Calculated properties

crystal, space group, system, observed, method, remark, result
SrO10, P4/mcc, -, -, PBE+D3(BJ), -, calculated bandgap energy 0.00 eV
cubic tin(IV) sulfide, Fd-3m, -, -, PET-OMat-S+D3(BJ) (machine-learned potential), -, volume per atom 23.0 A^3/atom
cubic indium monobismuthide, F-43m, "substitutional Cd on the In site, 1 of 16 replaced", -, PET-OMat-S (machine-learned potential), -, energy of substitution 0.28 eV
ZrO2, P42/nmc, "(100) surface, 10.9 Å film", ZrO2 (phase not stated): electron affinity = 2.5 eV, r2SCAN meta-GGA, -, EA 2.06 eV
hexagonal KSnAs, P6₃mc, "neutral O in an interstitial position, 24 atoms per supercell, pure elements as reference", -, MACE-MPA-0 (machine-learned potential), -, E_form -2.69 eV
orthorhombic HfZrNbN₃, Imm2, "(010) facet, t_film = 6.8 Å", -, r2SCAN meta-GGA, -, γ_surf 1.60 J/m²
sodium tetrathiophosphate, -, "thin film exposing the (001) face, slab thickness of about 14 Å, indexed in the ordered cell, S atoms nearest the surface replaced with Te", -, HSE06@PBE, -, calculated direct band gap 2.568 eV
Li3AgCl4, R-3m, -, -, DFT (PBEsol), -, formation energy -1.51 eV/atom
LiAgGa2Te4, I-4, "Mn substituting for Ag, 1 in 4", -, DFT (PBEsol), -, energy of substitution 1.13 eV
CuPt-ordered InP₀.₅As₀.₅, -, "substitutional Pb on the In site (next to 1 As and 3 P), 1 of 14 replaced", -, DFT (PBEsol), doubtful, cell length c 20.86 Å
hexagonal trisodium antimonide, P6₃/mmc, -, "formation enthalpy = -200 kJ/mol (298 K, thermochemical tables)", revPBE, doubtful: it includes the strain energy of another functional's geometry, formation energy -0.43 eV/atom
CrTi3ZrN5, I4mm, "(110) surface, 8.6 Å film", -, DFT (PBEsol), -, mean nearest-neighbor separation 2.018 Å; slab thickness between the outermost nuclei 6.735 Å; smallest interatomic separation 1.922 Å
cubic zirconium monocarbide, -, "neutral interstitial Zr, supercell of 54 atoms, under zirconium-rich conditions", -, MACE-MPA-0 (machine-learned potential), -, E_form 9.47 eV
rutile stannic oxide, P4₂/mnm, "(001) facet, t_film = 8.0 Å", "SnO2 (rutile, P42/mnm): ionisation energy = 8.5 eV", HSE06@PBE, -, ionization potential 7.86 eV
trigonal ordered Mg₀.₅Zn₀.₅O, P3m1, "(11-20) facet, t_film = 9.8 Å", -, HSE06 hybrid DFT, -, EA 3.14 eV
trigonal RuIr, P-3m1, "(10-11) facet, t_film = 9.1 Å", -, DFT (PBE), -, work function 4.67 eV